Computed values

1. zircon-type NbBO4: the study of doping limits (r2SCAN, against HSE06's band edges) p-type Fermi level limit above Ev 1.00 eV, depth of the n-type pinning level below the bottom of the conduction band -0.74 eV
2. monoclinic PbHfTi2O8 in C2/c, monoclinic: G₀W₀@r2SCAN calculated electronic energy gap Eg in the G0W0 approximation 3.69 eV
3. cubic CdSnF6 in Pn-3, cubic: r2SCAN+rVV10 mean atomic volume 15.8 Å3/atom; vs observed: CdSnF6 (R-3): volume = 15.06 Å³/atom (diffraction)
4. tetragonal copper aluminate in I4_1/amd, tetragonal: r2SCAN+U+rVV10 mass density 4.64 g/cm3, E_hull (compound itself excluded from the hull) 46 meV/atom; vs observed: CuAl2O4 (Fd-3m): density = 4532 kg/m³ (293 K)
5. trigonal CdSi20As2 in P-3m1, trigonal: r²SCAN magnetic moment 0.00 μB per atom
6. tetragonal GdAg8Hg15ZnB7Se32 in P-4, tetragonal: r²SCAN mass density 7.08 g/cm3, E_hull (compound itself excluded from the hull) 63 meV/atom, E_coh 2.75 eV/atom
7. cubic Zr4Cu4In3Ge in P-43m, cubic: r²SCAN elastic shear modulus 67 GPa, elastic modulus (E) 168 GPa
8. triclinic BaZn3(NH2)3ClF4 in P1, triclinic: HSE06 mean atomic volume 13.4 Å3/atom
9. K4F3 in R-3m: r²SCAN mass density 2.10 g/cm3, E_coh 3.32 eV/atom, DOS at EF 0.09 per eV per atom
10. SnNb2O7 in C2/c: r²SCAN elastic shear modulus 71 GPa, elastic modulus (E) 182 GPa
11. full-Heusler Fe2TiSi, gap: G0W0, wavelength: 589, thickness: 500: r2SCAN with independent particles and G0W0's gap polarization anisotropy of the absorption onset 0.00 eV, optical absorption coefficient α at 589 nm 33.20 per μm, maximum theoretical power conversion efficiency (PCE) of a solar absorber layer 500 nm thick 27.7 %, ε∞ (IPA) 24.65
12. tetragonal HfGa2Al in P4/mmm, tetragonal: r²SCAN elastic shear modulus 39.4 GPa, elastic modulus (E) 105 GPa
13. hexagonal HoGaO3 in P6_3cm, hexagonal: r2SCANh (remark: 4f moments left out) magnetic moment 0.00 μB per atom
14. orthorhombic Lu2GeO5 in Pnnm, orthorhombic: HSE06 calculated bandgap energy 5.27 eV
15. K2HfSi3O9 in P63/m: HSE06 formation enthalpy -2.96 eV/atom
16. monoclinic Y4Ga2O9 in P2_1/c, monoclinic: r2SCAN+rVV10 magnetic moment 0.00 μB per atom